crystal, space group, method, volume per atom [Å³ per atom], experimental value
Sc2TiFe2Si3, Cmcm, PBE, 15.1, -
kesterite-type Cu2ZnGeSe4, -, HSE06, 22.1, Cu2ZnGeSe4 (I-42m): volume 21.73 Å³/atom (diffraction)
Si4ONH13, P1, r2SCAN+D4, 11.6, -
Na3Fe5O9, P-1, r2SCAN+U, 10.9, Na3Fe5O9 (C2/c): volume 12.59 Å³/atom (diffraction)
cubic CsPbF3, -, PBE0, 23.1, volume 22.12 Å³/atom (diffraction)
AgScSe2, P-3m1, HSE06, 21.9, -
Mg3FeS4, Pm-3m, r2SCAN, 17.1, -
K2LiScSb2, C222, r2SCAN, 32.3, -